Crystal, Symmetry, Case, Functional, Remark, Result, measured
ZrTi5N6, P-3m1, "neutral N vacancy (site 2 of 3), 48-atom cell", PBEsol, -, density of electronic states g(E) within roughly 0.4 eV on either side of the Fermi level 0.393 states/eV per atom, -
trigonal ordered MoSe1.5Te0.5, P3m1, "neutral interstitial H, 24-atom supercell", PBE+D3(BJ), doubtful, total spin magnetic moment of the cell 0.264 μB; highest spin magnetic moment among all atomic sites 0.066 μB, -
diamond-cubic Ge, -, -, GFN1-xTB (tight binding), -, modulus of rigidity (Hill average) 29.68 GPa; VRH-averaged elastic modulus E 78.04 GPa; stiffness matrix element C11 102.0 GPa; stiffness matrix element C12 54.13 GPa; stiffness matrix element C44 34.26 GPa; ν (Hill average) 0.315, "shear modulus = 54.8 GPa, Young's modulus = 138 GPa, C11 = 128.35 GPa (single crystal, 298 K), C12 = 48.3 GPa (diamond, 300 K), C44 = 68.3 GPa (diamond, 298 K, ultrasound), Poisson's ratio = 0.28"
VO2, -, "(001) thin film, roughly 7 Å in thickness, outermost V sites occupied by Mn", PBE, -, mean nearest-neighbour distance 1.853 Å; thickness excluding van der Waals radii 5.564 Å; substituent–host NN distance in the slab 1.898 Å, -
triclinic RuP4, -, -, HSE06@PBE, -, calculated electronic band gap 1.95 eV, "band gap = 0.64 eV (h, triclinic, powder, 400 to 550 K, thermal gap, twice the resistivity activation energy, resistivity vs temperature)"
trigonal ordered Cd0.5Zn0.5S0.5Se0.5, P3m1, "neutral antisite Se on the S sublattice, 36-atom supercell, -1.5% in-plane biaxial strain, (0001)-oriented in the ordered crystal's frame", PBE, -, calculated largest gap near EF 0.661 eV; calculated HOMO-LUMO gap 0.661 eV, "Cd0.5Zn0.5S0.5Se0.5 (wurtzite, P63mc): band gap = 2.43 eV (film, 300 K, optical transmission)"
chalcopyrite CuAlS2, -, "(110)-oriented surface, 7.5 Å slab", PBE, -, ionization potential (IP) 5.53 eV, -
monoclinic Al3Ga3AsP5, Cm, -, PET-MAD-S 1.6 (machine-learned potential), -, modulus of rigidity (Hill average) 46.62 GPa; VRH-averaged elastic modulus E 116.4 GPa; maximum zone-centre vibrational frequency of the computational cell 439.3 1/cm; mixing energy relative to AlGaAs2 and AlGaP2 in the Cm structure 2.901 meV atom⁻¹, -
monoclinic ordered Sn0.5Si0.5O2, P2, -, r2SCAN+rVV10, -, me* 0.47 m_0, -
NaHg2, P6/mmm, "(10-11) surface, 10.7 Å film", PBEsol, -, density of electronic states g(E) within roughly 0.2 eV on either side of the Fermi level 0.380 states/eV per atom, -
rhombohedral BiInSe3, R3m, "free-standing 2D crystal, 3-layer", RPBE+D3(BJ), doubtful, ionization potential (IP) 4.91 eV, -
Sc2AlIn3N6, P2/m, -, PET-OMat-S (machine-learned potential), -, V/N 11.8 Å³/atom, -
rhombohedral ordered WSe1.75S0.25, R3m, "free-standing 2D crystal, 1L", r2SCAN+D3(BJ), -, calculated direct band gap 1.704 eV, -
monoclinic TiV3Co4Si4, Pm, -, PBEsol, -, density of electronic states g(E) within roughly 0.4 eV on either side of the Fermi level 0.757 states/eV per atom, -
tetragonal KInTe2, I4/mcm, "(101)-oriented surface, 5.7 Å slab", PBE, -, surface energy γ 0.12 J/m2, -
ZnSnO3, C2/m, "(001) surface, 12.0 Å film", PBE, -, surface energy γ 0.57 J/m2, -
tetragonal ordered Zr0.2Ti0.8N, I4/m, "(001)-oriented surface, 6.5 Å slab", r²SCAN, -, density of electronic states g(E) within roughly 0.2 eV on either side of the Fermi level 0.433 states/eV per atom, -
wurtzite MgO, P63mc, "(11-20) surface, 9.9 Å film", HSE06, -, ionization potential (IP) 6.73 eV, MgO (Fm-3m): ionisation energy = 6.7 eV (MIES)
monoclinic TaSbO5, Pm, -, revPBE, -, calculated largest gap near EF 1.154 eV; calculated HOMO-LUMO gap 1.154 eV, -
LiMg2Sn, Cm, -, PBEsol, doubtful: it includes the strain energy of another functional's geometry, ΔEf -0.15 eV atom⁻¹, -
tetragonal Na2FeCdAs2, P-4m2, "(001)-oriented surface, 21.6 Å slab", PBEsol, -, surface energy γ 0.23 J/m2, -
trigonal TiAsCl, P3m1, "Sc substitutional on Ti, doped at 1 in 9, biaxially strained by -1% in the (0001) plane", PBE+D3(BJ), -, substitution energy -0.65 eV, -
orthorhombic Hf4Zr2Ni3Pt3Ge6, Pmm2, -, PBEsol, -, calculated electronic band gap 0.38 eV, -
tetragonal ordered Sr0.5Ca0.5TiO3, I-42m, -, HSE06, doubtful: it includes the strain energy of another functional's geometry, mixing energy relative to SrTiO3 and CaTiO3 in the I4/mcm structure 7.890 meV atom⁻¹, -
trigonal ordered Ga0.5In0.5As0.5Sb0.5, P3m1, "(11-20)-oriented surface, 8.6 Å slab", HSE06, -, E_vac − E_CBM 3.57 eV, -
NbMoS2Se2, P3m1, -, optB88-vdW, doubtful, density of electronic states g(E) within roughly 0.4 eV on either side of the Fermi level 0.386 states/eV per atom, -
tetragonal Sc2Pd3Al3, P-4m2, "neutral antisite Al on the Sc sublattice (next to 4 Al and 8 Pd), 32-atom supercell, referenced to the pure elements", r²SCAN, doubtful: it includes the strain energy of another functional's geometry, formation enthalpy 0.22 eV, -
CoNiSi2, Pmn21, "(010) surface, 10.3 Å film", PBEsol, -, surface energy γ 2.93 J/m2, -
monoclinic Ag9In2Sn, P2/m, "neutral Ag vacancy defect (site 2 of 4), 24-atom supercell, referenced to the pure elements", PET-OMAD-S (machine-learned potential), -, formation enthalpy 0.57 eV, -
cubic TbN, Fm-3m, "(001)-oriented surface, 4.9 Å slab", PBE, -, mean nearest-neighbour distance 2.268 Å; extent of the slab's atomic coordinates along the surface normal 2.368 Å; minimum distance between any two atoms 2.268 Å, -
rhombohedral BiFeO3, R3c, "Pb substitutional on Fe, 1/6 substitution", PBE, -, "length of lattice vector a 5.702 Å; cell parameter along the c axis 14.43 Å; ⟨dNN⟩ (dopant site, 6-fold coordination) 2.330 Å; ΔV_atom/V_atom 6.043 %", -
orthorhombic AuCuCd2Pb2, F222, "(110)-oriented surface, 9.5 Å slab", revPBE+D3(BJ), -, calculated electronic band gap 0.00 eV, -